Computed values

We ran WC on the point defect Li_Mg in cubic magnesium peroxide (1/16 substitution) (remark: doubtful: it includes the strain energy of another functional's geometry) and found that its substitution energy E_sub is 3.13 eV. When the point defect Al_Ga (10-fold site) in Mg₆Ga₅N [R-3c, no. 167] (1/10 substitution) is calculated with r2SCAN, the a-axis lattice constant is 6.584 angstrom, the cell length c is 34.74 angstrom, the ⟨d⟩ from the doped site to its 10 NNs is 2.823 angstrom and the change in average atomic volume is 0.674 %. We ran MEAM (force field) on Ti₂Co [I4/mcm, no. 140] (remark: doubtful: it relaxed to a cell whose proportions differ from the given one's by over 8%) and found that its V/N is 13.9 Å^3/atom. As measured, Ti2Co (Fd-3m) has a volume of 12.70 Å³/atom (diffraction). We ran optB88-vdW on Nb₅CrCN₅ [Pm, no. 6] (remark: not the ground state) and found that its electronic density of states near the Fermi level (within about 0.4 eV) is 0.424 states/eV per atom, its spin polarization P close to the Fermi level is 6.22 % and its highest spin moment of any atom is 2.779 μ_B. When the SrZrPI (11-20) surface [R3m, no. 160] (thickness t = 4.0 Å) is calculated with LDA, the WF is 3.03 eV. When the neutral point defect Iᵢ in RbZnI₃ [C2/m, no. 12] (30 atoms/cell) is calculated with r2SCAN, the cell spin magnetic moment is 1 μ_B and the highest spin moment of any atom is 0.517 μ_B. When Y₄CTe₂ [C2/m, no. 12] is calculated with PET-OMAD-S (machine-learned potential), the V/N is 24.0 Å^3/atom. We ran HSE06 on In6P2AsSb3 [Pmm2] and found that its calculated largest gap near E_F is 0.307 eV and its calculated energy separation between the highest filled and lowest empty states is 0.307 eV. We ran r2SCAN on the neutral point defect Ir_Sc (15-fold site) in Sc₃IrO [Cmcm, no. 63] (30 atoms/cell) and found that its electronic density of states near the Fermi level (within about 0.4 eV) is 0.665 states/eV per atom. When the Pd₂Ni (001) surface [Immm, no. 71] (thickness t = 12.2 Å) is calculated with r2SCAN, the net spin moment is 0.56 μ_B/atom. When the PbCdSn₂Te₄ (010) surface [C2/m, no. 12] (thickness t = 4.4 Å) is calculated with rev-vdW-DF2, the valence band maximum below the vacuum level is 4.80 eV. When the BaRuIrGe₂ (100) surface [I-4m2, no. 119] (thickness t = 8.5 Å) is calculated with PBEsol, the surface energy σ is 1.51 J/m^2.